1. hexagonal WSi2 in P6222, (0001) surface: DFT (r2SCAN) surface energy 2.0 J/m2
2. benitoite-type BaSi<sub>4</sub>O<sub>9</sub>, gap: G0W0, wavelength: 193, thickness: 500: G₀W₀@r²SCAN calculated band gap by G0W0 to which the spectrum is moved 7.65 eV
3. Nd<sub>3</sub>IO<sub>7</sub> in C222<sub>1</sub>, orthorhombic: DFT (r2SCAN) volume 16 Å³/atom
4. Ir<sub>2</sub>CrV in P4/mmm, tetragonal: DFT (r2SCAN) largest atomic moment 2.55 μB, magnetisation 0.00 T, size of the spin polarisation at Fermi level 0.00 %, lead of parallel spins over the best other order -56 meV per magnetic atom
5. NiAs-type SnCu: DFT (r2SCAN) root-mean-square Fermi velocity 12.37 10⁵ m/s, plasma frequency along a 8.59 eV, plasma frequency along b 8.59 eV, plasma frequency along c 7.28 eV
6. Sn<sub>2</sub>Zn<sub>2</sub>As<sub>3</sub>N in C2, monoclinic, face: (1 1 0): a learned potential, on slabs that it relaxed and DFT didn't mean surface energy of the equilibrium shape, from slabs that a learned potential relaxed and DFT didn't 0.86 J/m², share of the equilibrium shape on its main form of face, from slabs that a learned potential relaxed and DFT didn't 22 %, flatness of the equilibrium shape, from slabs that a learned potential relaxed and DFT didn't 1.081, elongation of the equilibrium shape, from slabs that a learned potential relaxed and DFT didn't 1.01, sphericity of the equilibrium shape, from slabs that a learned potential relaxed and DFT didn't 0.96, share of the equilibrium shape on {110}, from slabs that a learned potential relaxed and DFT didn't 15 %
7. Zr<sub>5</sub>Sb<sub>3</sub>O in P6<sub>3</sub>/mcm, hexagonal: DFT (r2SCAN) formation energy -1.2 eV/atom
8. Dy6Mn23 in Fm-3m: DFT (r2SCAN) (remark: 4f moments left out) largest atomic moment 3.83 μB, magnetisation 0.79 T, size of the spin polarisation at Fermi level 82 %; vs expt.: saturation moment per atom = 1.78 μB
9. AlAu<sub>4</sub>Cu<sub>3</sub> in I4/mmm, tetragonal: DFT (r2SCAN) net magnetic moment 0.0 μB/atom
10. Al<sub>3</sub>Co<sub>7</sub> in C2/m, monoclinic: DFT (r2SCAN) largest atomic moment 2.19 μB, magnetisation 1.08 T, size of the spin polarisation at Fermi level 37 %, lead of parallel spins over the best other order 45 meV per magnetic atom
11. BiLaBa<sub>2</sub>O<sub>6</sub> in C2/m, monoclinic: hybrid DFT (HSE06) calculated least direct gap 3.88 eV, calculated band gap with spin-orbit coupling 3.61 eV, density 7.07 g/cm³, energy above competing phases -55 meV/atom; vs expt.: band gap = 1.6 eV (optical absorption)
12. GaPt<sub>3</sub>Sc<sub>4</sub> in Im-3m, cubic: DFT (r2SCAN) net magnetic moment 0.0 μB/atom
13. Pd<sub>5</sub>Se<sub>2</sub> in C2/c, monoclinic: r²SCAN+rVV10 volume 16 Å³/atom
14. GaNb<sub>4</sub>B(210) surface in P4/mcc, tetragonal: DFT (r2SCAN) surface energy 2.7 J/m2
15. InHg<sub>2</sub>CuSe<sub>4</sub> in Cm, monoclinic: HSE06+D3 net magnetic moment 0.0 μB/atom
16. Cd<sub>2</sub>Ca<sub>6</sub>O in C2/m, monoclinic: r²SCAN+rVV10 calculated band gap 0.0 eV